Simulation summary

According to DFT-HSE06, B-Ta2O5 has a unit cell dimension a of 12.81 angstrom, a lattice parameter b of 4.874 angstrom and a unit-cell parameter c of 5.539 angstrom. In the lab, it shows a = 12.785, b = 4.854, c = 5.528 Å (X-ray powder diffraction, on the paper's own axes).

According to DFT-PBEsol, Hf12Ga3SiC8 (C2/m) (middle pair) has an average DOS within approximately ±0.4 eV of the Fermi level of 0.244 states/eV per atom and a pair binding energy (negative = bound) of -0.197 eV.

According to DFT-HSE06, a (010) film of Sc3Ta2NbC6 (about 14 Å thick ({11-20} on the underlying hexagonal axes), with Y for the outermost Sc) has a WF of 3.35 eV.

According to DFT-r2SCAN, neutral antisite Al on the vanadium sublattice (Al_V) in VCo9Al2 (P4/mmm, tetragonal) (48-site supercell) (remark: doubtful: two programs disagree under PBEsol) has a net spin magnetic moment per cell of 46.55 Bohr magnetons.

At the DFT (LDA) level, Sc2Zr3N4 (P-3m1, trigonal) shows an average DOS within approximately ±0.4 eV of the Fermi level of 0.386 states/eV per atom.

According to DFT-HSE06, a (100)-oriented surface of CoAg3Cu2 (C2/m, monoclinic) (thickness t = 12.3 Å) (remark: doubtful: it includes the strain energy of another functional's geometry) has a surface formation energy of 1.06 J m-2.

At the r2SCAN+D3(BJ) level, a two-dimensional crystal of Mg2SeI2 (P-3m1, trigonal) (number of layers: 1) shows a cleavage energy of 0.22 J m-2.

According to WC, Re at the Ga position (Re_Ga) in TlSe-type In0.5Ga0.5Te (I4/mcm, tetragonal) (sublattice concentration 1/8) (remark: doubtful: it includes the strain energy of another functional's geometry) has an energy of substitution of 3.37 eV.

According to PET-MAD-S 1.6 (machine-learned potential), a (110)-oriented surface of Pd5Ag2 (C2/c, monoclinic) (thickness t = 9.0 Å) has a surface formation energy of 1.56 J m-2.

At the HISS+SOC level, a (010) surface slab of LaPTe (~8 Å thick, indexed on the ordered crystal's axes, outermost Te replaced by Se) shows a conduction band minimum below the vacuum level of 3.97 eV.

At the DFT-PBEsol level, Mg6TlIn3Ga6 (C2) shows an avg. distance from In to its 12 NNs of 3.159 angstrom and an avg. distance from Tl to its 12 NNs of 3.165 angstrom.

At the DFT-HSE06 level, Li at the Al position (Li_Al) in B2 RuAl (sublattice concentration 1/16) shows an average DOS within approximately ±0.4 eV of the Fermi level of 0.644 states/eV per atom.

According to DFT-HSE06, a (010)-oriented surface of SrLaIr2Ge4 (Amm2, orthorhombic) (thickness t = 8.8 Å) has a WF of 3.56 eV.

According to DFT-PBEsol, neutral antisite Pt on the Pd sublattice (Pt_Pd) (site 1 of 7) in PtPd14Cu (Amm2, orthorhombic) (48-site supercell) has an average DOS within approximately ±0.4 eV of the Fermi level of 1.616 states/eV per atom.

At the DFT-r2SCAN level, a (100)-oriented surface of HfTa2Ge2 (P4/mbm, tetragonal) (thickness t = 10.4 Å) shows a mean nearest-neighbor separation of 2.655 angstrom, a height difference between the highest and lowest nuclei in the film of 9.032 angstrom and a shortest nearest-neighbor distance of 2.581 angstrom.

At the r2SCAN+rVV10 level, P at the As position (P_As) (site 1 of 2) in Sc4As3Te (P63/mmc, hexagonal) (sublattice concentration 1/18) shows an average DOS within approximately ±0.4 eV of the Fermi level of 0.298 states/eV per atom.